Task: estimate the PBEsol result for chalcopyrite AgAlSe2 (space group I-42d).
Answer: formation energy from the elements -0.57 eV/atom

In experiments on FeNi3 (Pm-3m), the C44 is 124 GPa (298 K).
Task: estimate the vdW-DF3-opt2 result for awaruite (FeNi3).
Answer: stiffness matrix element C33 296 GPa, stiffness matrix element C44 135 GPa and stiffness matrix element C66 135 GPa

When TiMn2 (P63/mmc) is measured, the formation enthalpy is -86.75 kJ/mol (298 K, drop calorimetry).
Task: estimate the MS2 result for TiMn2 (space group P63/mmc).
Answer: formation energy from the elements -0.21 eV/atom

Experiment gives RuP2 (Pnnm) a band gap of 1.0 eV (powder, 300 K, handbook value).
Q: What does r2SCANh give for marcasite-type RuP2?
A: The computed band gap is 1.08 eV.

Task: estimate the SCAN result for LiCaAlF6 (space group P-31c).
Answer: stiffness matrix element C44 55.5 GPa and stiffness matrix element C66 41.2 GPa

In the lab, Be3Al2Si6O18 (P6/mcc) shows a shear modulus of 79.15 GPa (beryl, single crystal, 298 K, sample of density 2.698 g/cm3, Hill average from single-crystal elastic constants, ultrasonic pulse), a Poisson's ratio of 0.306 (beryl, single crystal, 298 K, sample of density 2.724 g/cm3, Hill average from single-crystal elastic constants, ultrasonic pulse), a C11 of 308.5 GPa (hexagonal, single crystal, 298 K), a C12 of 128.9 GPa (hexagonal, single crystal, 298 K) and a C13 of 118.5 GPa (hexagonal, single crystal, 298 K).
Q: What does vdW-DF3-opt2 give for Be3Al2Si6O18 (space group P6/mcc, hexagonal)?
A: The isotropic modulus of rigidity is 72.6 GPa, the E_iso is 191 GPa, the orientation-averaged Poisson's ratio is 0.318, the stiffness matrix element C11 is 292 GPa, the stiffness matrix element C12 is 126 GPa and the stiffness matrix element C13 is 118 GPa.

Task: estimate the r2SCAN0 result for SrMn2As2 (space group P-3m1) (remark: in its own antiferromagnetic order).
Answer: net magnetization 0.00 μB/atom

Task: estimate the LAK result for Sc2Al (space group P63/mmc).
Answer: volume 21.6 Å³/atom

Q: What does PBE0 give for Zr5Ge3 (space group P6_3/mcm, hexagonal)?
A: The formation energy from the elements is -0.92 eV/atom.

Task: estimate the r2SCAN+rVV10 result for tetragonal EuVO4 (space group I4_1/amd, tetragonal).
Answer: computed band gap 0.53 eV

Measurements on AuTeI (P21/c) find an optical gap of 0.9 eV (approximate value, spectral reflectance).
Task: estimate the CAM-B3LYP result for AuTeI (space group P2_1/c, monoclinic) (structure relaxed with r2SCAN+rVV10).
Answer: computed band gap 3.54 eV

Experimentally, CsVO3 (Pbcm) has an optical gap of 3.37 eV (powder, indirect transition, Tauc plot).
Task: estimate the HSE06 with spin-orbit coupling result for CsVO3 (space group Pbcm, orthorhombic) (using the r²SCAN-relaxed structure).
Answer: computed band gap 4.71 eV